formula	space group	system	functional	remark	result	experimental value
hexagonal ordered Ti0.5Zr0.5N	P-6m2, no. 187	-	DFT (PBEsol)	-	N(E) within ~0.2 eV of EF 0.272 states/eV per atom; Fermi-surface average of vF 4.300 10⁵ m/s	-
rhombohedral lithium osmate (LiOsO3)	R-3c, no. 167	(0001) in-plane biaxial strain of +1.5%	DFT (PBE)	-	lattice strain Δd/d0 of the (0001) planes -1.714 %	-
tetragonal LuScO2Br2	P4mm, no. 99	(001) in-plane biaxial strain of -2.4%	PBE+D3(BJ)	-	lowest optical-branch frequency at the BZ center (negative for an imaginary mode) 52.02 cm-1; orientationally averaged electronic relative permittivity εr,∞ 4.550; long-wavelength index of refraction (isotropic average) 2.133; optical anisotropy Δn (ne − no) -0.212	-
rhombohedral GST-124 (GeSb2Te4)	R3m, no. 160	-	r2SCAN+rVV10	doubtful: it includes the strain energy of another functional's geometry	total-energy difference E − E_R-3m -123.0 meV per atom	-
LuNbS6	-	sheet, +3% uniaxial strain in its plane, at right angles to a shortest lattice vector, other dimensions held	r2SCAN meta-GGA	-	E_vac − EF 6.11 eV	-
orthorhombic ordered Sn0.5Si0.5O2	C2221, no. 20	-	DFT (PBE)	-	hole conductivity effective mass (directional harmonic mean) 4.083 m0; G_Hill 17.34 GPa; polycrystalline Young's modulus (Hill) 36.55 GPa; VRH Poisson's ratio 0.054; isotropic aggregate VP 3.317 km s⁻¹; speed of sound (shear waves, polycrystal) 2.277 km s⁻¹	-
monoclinic ordered Si2.5Ge0.5N4	Pm, no. 6	-	DFT (PBEsol)	doubtful: it includes the strain energy of another functional's geometry	formation enthalpy -1.08 eV atom⁻¹	-
B2NP	P-6m2	at 1 GPa	PET-OMat-S+D3(BJ) (machine-learned potential)	-	atomic volume 12.5 Å³ per atom	-
rock-salt BaO	Fm-3m	at 4 GPa	PBE0@PBE	-	calculated Eg^dir 4.139 eV	BaO (NaCl type, Fm-3m) at ambient pressure: smallest direct gap = 3.98 eV (single crystal, 2 K, direct gap at X point)
trigonal ordered Ga0.5Al0.5N	P3m1, no. 156	(0001) in-plane biaxial strain of -3%	r2SCAN meta-GGA	-	electron band mass 0.27 m0	-
trigonal PbSiP2	P3m1, no. 156	at 4 gigapascals	PBE+D3(BJ)	-	lowest optical-branch frequency at the BZ center (negative for an imaginary mode) 39.30 cm-1	-
monoclinic ordered Si0.5Ge0.5	Cc, no. 9	-	PET-OMAD-S (machine-learned potential)	-	formation enthalpy 0.01 eV atom⁻¹	-
trigonal MnVAsP	P3m1, no. 156	-	DFT (PBEsol)	-	atomic volume 13.4 Å³ per atom	-
orthorhombic ordered Mg2Hf0.5Ti0.5O4	P2221, no. 17	(001) in-plane biaxial strain of +2.4%	DFT (PBEsol)	-	calculated energy band gap 3.57 eV	-
LiOH	R3m	-4.5% uniaxial strain along [0001], other dimensions held	DFT (PBEsol)	-	lowest optical-branch frequency at the BZ center (negative for an imaginary mode) 382.3 cm-1; orientationally averaged electronic relative permittivity εr,∞ 2.670	-
hexagonal TaReTe4	P-6m2, no. 187	-	DFT (PBE)	doubtful: it includes the strain energy of another functional's geometry	formation enthalpy -0.01 eV atom⁻¹	-
monoclinic ordered Zr0.25Ti0.75Si	Pm, no. 6	applied [001]–[010] shear of +2.25%	RPBE	-	calculated energy band gap 0.00 eV	-
Ta2CN	Cm	-	DFT (PBEsol)	-	formation enthalpy -0.83 eV atom⁻¹	-
monoclinic niobium(IV) oxide (NbO2)	C2/m, no. 12	(001) in-plane biaxial strain of +0.75%	DFT (PBE)	-	largest Nb–ligand distance in the first coordination shell 2.578 Å; lattice strain Δd/d0 of the (001) planes -0.579 %	-
VPtS4	C2/m	-	PBE+D3(BJ)	-	net magnetization 0.19 μB per atom	-
monoclinic Ti3NiSi4	Pm, no. 6	+1.5% [001] uniaxial strain	r2SCAN meta-GGA	-	N(E) within ~0.2 eV of EF 0.569 states/eV per atom	-
orthorhombic YSc2N3	Immm, no. 71	+0.5% [100] uniaxial strain	r2SCAN meta-GGA	-	strain energy per atom 0.302 meV per atom; uniaxial stress σ (positive in tension) 1.785 GPa	-
trigonal Ti3GaN4	P3m1, no. 156	-	SevenNet-l3i5 (machine-learned potential)	-	atomic volume 12.1 Å³ per atom	-
zincospiroffite (Zn2Te3O8)	-	(001) in-plane biaxial strain of +1%	DFT (PBEsol)	-	atomic volume 14.7 Å³ per atom	unstrained Zn2Te3O8 (C2/c): volume = 14.82 Å³/atom (diffraction)
SnSi2Ge3	Imm2	-1% uniaxial strain along [010]	DFT-LDA	-	strain energy per atom 0.985 meV per atom; uniaxial stress σ (positive in tension) -1.316 GPa	-
orthorhombic Fe2PtPd	Pmmm, no. 47	-	RPBE	-	formation enthalpy -0.20 eV atom⁻¹	-
monoclinic W3Ta	P2/m, no. 10	-	DFT (PBE)	without LO-TO splitting	highest-frequency Γ mode without LO–TO splitting 204 cm-1	-
trigonal NbSbBr	P3m1, no. 156	(0001) in-plane biaxial strain of +1%	AM05	-	N(E) within ~0.2 eV of EF 0.759 states/eV per atom; Fermi-surface average of vF 3.299 10⁵ m/s	-
monoclinic ZnHfTa2O8	P2, no. 3	-	TPSS	doubtful: it includes the strain energy of another functional's geometry	formation enthalpy -2.80 eV atom⁻¹	-
tetragonal LaVN2	P4/mmm, no. 123	-	PET-OMat-S (machine-learned potential)	not the ground state	lowest optical-branch frequency at the BZ center (negative for an imaginary mode) -362.6 cm-1	-
trigonal Ga6P5As	P3m1, no. 156	applied [0001]–[1-100] shear of +6.75%	DFT-LDA	-	calculated energy band gap 0.87 eV	-
orthorhombic Ga2AlAs2Sb	Imm2, no. 44	+1.5% [100] uniaxial strain	r2SCAN meta-GGA	-	atomic volume 25.0 Å³ per atom	-